When PbBr2 (Pnma) is measured, the optical gap is 3.97 eV (8 K, polarized reflectance). Within LDA, rhombohedral PbBr2 (R-3m) is found to have a calculated lowest direct band-gap energy E_dir of 2.324 eV.
Experimentally, bulk ZnTe (F-43m) has a band gap of 2.39 eV (2 K). the cubic ZnTe (110) surface (t_film = 10.9 Å) was studied in HSE06@PBE, where its calculated lowest direct band-gap energy E_dir equals 2.394 eV.
the rhombohedral HgZnTe2 (11-20) surface (R3m) (t_film = 4.4 Å) was studied in PBE+D3(BJ), where its calculated lowest direct band-gap energy E_dir equals 1.784 eV.
β-Ge3N4 was studied in PBE, where its calculated lowest direct band-gap energy E_dir equals 2.142 eV.
Measurements on bulk SiC (cubic, F-43m) find a smallest direct gap of 6.0 eV (300 K). Within GLLB-SC, the (10-10) surface of 4H-SiC (P63mc) (5.3 Å film, hydrogen-capped) is found to have a calculated lowest direct band-gap energy E_dir of 5.013 eV.
the monoclinic Ge2BiSbTe5 (010) surface (Cm) (t_film = 9.2 Å) was studied in HSE06 (remark: doubtful: differences from other cells or methods may come from unequal k-meshes, smearings or other settings), where its calculated lowest direct band-gap energy E_dir equals 0.460 eV.
the trigonal Al2CS (11-20) surface (P3m1) (t_film = 6.9 Å) was studied in HSE06@PBE, where its calculated lowest direct band-gap energy E_dir equals 2.522 eV.
In experiments on bulk Sn3N4 (γ, spinel, Fd-3m), the band gap is 1.55 eV. the β-Sn3N4 (0001) surface (t_film = 8.6 Å) was studied in HSEsol, where its calculated lowest direct band-gap energy E_dir equals 0.952 eV.
Experimentally, bulk ZnSe0.5Te0.5 (alloy, F-43m) has a band gap of 2.3 eV. Within LDA, the (11-20) surface of Zn2SeTe (R3m) (6.3 Å film) is found to have a calculated lowest direct band-gap energy E_dir of 1.810 eV.
In experiments on bulk HgTe (F-43m), the band gap is 0.0 eV (300 K). Within PBEsol+D3, the (10-10) surface of wurtzite HgTe (P63mc) (8.0 Å film) is found to have a calculated lowest direct band-gap energy E_dir of 1.141 eV.
The (11-20) surface of Pb5SSe2Te2 (R3m) (8.8 Å film) was studied in PBE0, where its calculated lowest direct band-gap energy E_dir equals 2.218 eV.
BiSbS3 (C2/m) was studied in PBE+D3(BJ), where its calculated lowest direct band-gap energy E_dir equals 0.658 eV.
In experiments on bulk PbF2 (CaF2 type, Fm-3m), the band gap is 5.0 eV (approximate). the α-PbF2 (010) surface (t_film = 9.6 Å) was studied in LAK, where its calculated lowest direct band-gap energy E_dir equals 4.805 eV.
the rhombohedral CaHfO2F2 (11-20) surface (R3m) (t_film = 5.6 Å) was studied in HSE06@PBE, where its calculated lowest direct band-gap energy E_dir equals 6.074 eV.
Within HSE06@PBE, a two-dimensional crystal of monoclinic In3GaSe4 (Cm) (1L) is found to have a calculated lowest direct band-gap energy E_dir of 2.435 eV.
Within AM05, the (11-20) surface of InScN2 (P3m1) (3.5 Å film) is found to have a calculated lowest direct band-gap energy E_dir of 1.915 eV.
The (11-20) surface of InBP2 (R3m) (7.4 Å film) was studied in RPBE, where its calculated lowest direct band-gap energy E_dir equals 0.839 eV.
In the lab, bulk CdSnO3 (ilmenite, R-3) shows a band gap of 3.07 eV. Within PBE, the ilmenite-type CdSnO3 (0001) surface (t_film = 10.0 Å) is found to have a calculated lowest direct band-gap energy E_dir of 1.697 eV.
Measurements on bulk CdGeAs2 (I-42d) find a band gap of 0.53 eV. the chalcopyrite CdGeAs2 (110) surface (t_film = 8.4 Å) was studied in LDA, where its calculated lowest direct band-gap energy E_dir equals 0.801 eV.
A two-dimensional crystal of tetragonal GeS2 (P42/nmc) (number of layers: 2) was studied in HSE06@PBE, where its calculated lowest direct band-gap energy E_dir equals 2.583 eV.
Experimentally, bulk AlH3 (R-3c) has an optical gap of 3.72 eV (powder, UV-vis diffuse reflectance absorption edge). the orthorhombic AlH3 (010) surface (Pnnm) (t_film = 3.7 Å) was studied in HSE06@PBE, where its calculated lowest direct band-gap energy E_dir equals 4.456 eV.
Within LDA, orthorhombic Al3P2As (Imm2) is found to have a calculated lowest direct band-gap energy E_dir of 1.435 eV.
Within PBE, the monoclinic Ge2SiN4 (010) surface (P21/m) (t_film = 7.6 Å) is found to have a calculated lowest direct band-gap energy E_dir of 0.906 eV.
Within HSE06, the tetragonal AgO4I (100) surface (I-42m) (t_film = 10.4 Å) is found to have a calculated lowest direct band-gap energy E_dir of 1.821 eV.
Within PBEsol, the trigonal Sc2InN3 (10-10) surface (P-3m1) (t_film = 14.0 Å) is found to have a calculated lowest direct band-gap energy E_dir of 0.421 eV.
the trigonal CdHgSSe (11-20) surface (P3m1) (t_film = 8.6 Å) was studied in HSE06+D3(BJ), where its calculated lowest direct band-gap energy E_dir equals 2.008 eV.
Within AM05, the (11-20) surface of NaBiSSe (R3m) (8.2 Å film) is found to have a calculated lowest direct band-gap energy E_dir of 1.839 eV.
Within MS2, the 2H-SiGe (11-20) surface (7.9 Å thick hydrogen-passivated film) is found to have a calculated lowest direct band-gap energy E_dir of 2.550 eV.
When bulk GaAs (zincblende, F-43m) is measured, the band gap is 1.43 eV. Within r²SCAN, the (110) surface of zinc-blende GaAs (F-43m) (4.0 Å film) is found to have a calculated lowest direct band-gap energy E_dir of 2.129 eV.
the rhombohedral GeSi3 (11-20) surface (R3m) (5.8 Å thick hydrogen-passivated film) was studied in RPBE, where its calculated lowest direct band-gap energy E_dir equals 1.540 eV.
A two-dimensional crystal of monoclinic BiSb5Te9 (Cm) (number of layers: 2) was studied in LDA, where its calculated lowest direct band-gap energy E_dir equals 0.507 eV.
monoclinic Sb4S3Te3 (C2/m) was studied in HSE06+D3(BJ), where its calculated lowest direct band-gap energy E_dir equals 0.645 eV.